Calculated properties

nickel, +1.5% biaxial strain in the (110) plane by GGA-PBEsol -> density of states within about 0.2 eV of the Fermi energy 1.716 states/eV per atom, mean Fermi speed 2.748 10⁵ m/s, spin polarization ratio near the Fermi energy -80.22 %, largest on-site spin moment 0.621 μB, MAE per atom (> 0 for easy axis) 0.028 meV atom⁻¹, MAE per unit volume (positive for easy-axis anisotropy) 0.426 MJ/m³ [experiment: unstrained Ni (Fm-3m): ordered moment = 0.6 μB (for Ni, reduced to saturation at 0 K); unstrained Ni (cubic, Fm-3m): magnetic anisotropy constant = -0.0045 MJ/m³]
V₇Co in Im-3m by optB86b-vdW -> density of states within about 0.2 eV of the Fermi energy 1.307 states/eV per atom
PtAg3 in Pm-3m, +3.6% shear strain between [001] and [110] by GGA-PBEsol -> density of states within about 0.2 eV of the Fermi energy 0.284 states/eV per atom, mean Fermi speed 8.550 10⁵ m/s, E_strain 3.991 meV atom⁻¹, shear stress τ 2.344 GPa
EuNiGe3 in I4mm by GGA-PBEsol (remark: doubtful: the average over energy may be far from the value at the Fermi level itself, and can even change the other way) -> density of states within about 0.2 eV of the Fermi energy 0.663 states/eV per atom, spin polarization ratio near the Fermi energy 50.40 %